mBJ predicts that cubic AsGa (ε_[110] = +1%, uniaxial) has a calculated smallest direct gap of 1.058 eV. Measurements on unstrained AsGa (cubic, F-43m) find a band gap of 1.4 eV (298 K).

GLLB-SC gives Al3BIn2N6 in P3m1, no. 156 a calculated smallest direct gap of 0.794 eV.

LDA predicts that rock-salt LiCl in Fm-3m has a calculated smallest direct gap of 6.216 eV. Experimentally, LiCl (Fm-3m) has a band gap of 9.4 eV (NaCl structure).

GW (G₀W₀@PBEsol) gives GaO3Sc in R32, no. 155 a calculated smallest direct gap of 5.407 eV.

r²SCAN gives InN4Sc3 in R-3m, no. 166 (ε_[1-100] = -0.75%, uniaxial) a calculated smallest direct gap of 2.022 eV.

SCAN gives Ga7P4Sb3 in Cm (Cm order with 33% unlike pairs) a calculated smallest direct gap of 0.399 eV.

HSE06@PBE predicts that BiLi2NbO6 in R-3, no. 148 ((11-20) biaxial strain, ε_∥ = -3%, ε_⊥ = 0) has a calculated smallest direct gap of 3.666 eV.

PBE gives VPO5 in C2/c a calculated smallest direct gap of 1.342 eV.

HSE06@PBE predicts that cubic BaO3Zr in Pm-3m, no. 221 (ε_[111] = -2.4%, uniaxial) has a calculated smallest direct gap of 5.067 eV. When unstrained BaO3Zr (cubic perovskite, Pm-3m) is measured, the smallest direct gap is 4.86 eV (UV-visible transmittance).

HSE06 gives B2GaN2P in P3m1, no. 156 a calculated smallest direct gap of 2.237 eV.

HSE03 gives BiLi3S3 in R3c, no. 161 (at a pressure of 5 GPa) a calculated smallest direct gap of 3.100 eV.

PBE+D4 predicts that Al2AsP in R3m, no. 160 (biaxially strained by -3.6% in the (11-20) plane) has a calculated smallest direct gap of 1.894 eV.

HSE06@PBE predicts that MoO6W in P4mm, no. 99 (biaxially strained by -2% in the (001) plane) has a calculated smallest direct gap of 1.803 eV.

PBEsol gives a two-dimensional crystal of GeO2Sn a calculated smallest direct gap of 3.128 eV.

PBE predicts that AgBr6InK2 in Fm-3m, no. 225 (remark: doubtful: the gap is so narrow that the bands may be crossed or inverted) has a calculated smallest direct gap of 0.041 eV.

GW (G₀W₀@PBE) gives MoAsF in R3m (+2.25% uniaxial strain along [1-100], other dimensions held) a calculated smallest direct gap of 1.831 eV.

GW (G₀W₀@PBEsol) gives AlGa3P4 in P3m1, no. 156 (ε_[0001] = +2%, uniaxial) a calculated smallest direct gap of 2.422 eV.

PBEsol predicts that a sheet of In6Se5S has a calculated smallest direct gap of 1.758 eV.

HSE06@PBE gives Cd2HfPbO6 in I4/m a calculated smallest direct gap of 2.143 eV.

r²SCAN+D3(BJ) gives Ga2S2Te in I4_1md, no. 109 (biaxially strained by +2.4% in the (001) plane) a calculated smallest direct gap of 2.626 eV.

r²SCAN+rVV10 gives MgO2Sn in P4/nmm, no. 129 a calculated smallest direct gap of 2.341 eV.

GW (G₀W₀@PBEsol) predicts that SnO2 in P6222 has a calculated smallest direct gap of 3.778 eV. Experiment gives SnO2 (P42/mnm) a band gap of 3.7 eV (n-type).

PBE predicts that O4SnZn2 in Pbam, no. 55 (biaxially strained by +0.5% in the (001) plane) has a calculated smallest direct gap of 1.097 eV.

HSE06@PBE gives La2O3 in P-3m1, no. 164 (fixed Y2O3 cell) a calculated smallest direct gap of 5.524 eV. When La2O3 (C-form, Ia-3) is measured, the optical gap is 5.6 eV (film, onset of strong absorption, UV absorption edge).

r²SCAN predicts that cubic CdF2 (at a pressure of 3 GPa) has a calculated smallest direct gap of 4.289 eV. When CdF2 (Fm-3m) at ambient pressure is measured, the smallest direct gap is 8.4 eV.

HSEsol predicts that AlAs6Ga2In3 in C2, no. 5 has a calculated smallest direct gap of 0.873 eV.

GLLB-SC gives GaInN4ScY in P2/m, no. 10 a calculated smallest direct gap of 0.935 eV.

HSE06@PBE gives α-quartz O2Si in P3_221, no. 154 a calculated smallest direct gap of 7.880 eV. When O2Si (P42/mnm) is measured, the optical gap is 8.75 eV (single crystal, 290 K, optical absorption threshold).

r²SCAN+rVV10 predicts that CdO2Sn in P2_1/m, no. 11 has a calculated smallest direct gap of 1.140 eV.

HSE06@PBE predicts that CdK2O6Se2 in R-3m, no. 166 has a calculated smallest direct gap of 5.646 eV.

HSE06@PBE predicts that InGaN2 in Pmc21 has a calculated smallest direct gap of 1.578 eV. Experimentally, In0.5Ga0.5N (alloy, wurtzite, P63mc) has a band gap of 1.75 eV (film, 295 K, optical absorption).

HSE06@PBE predicts that BaGaBO3Cl2 in P63/m has a calculated smallest direct gap of 5.866 eV.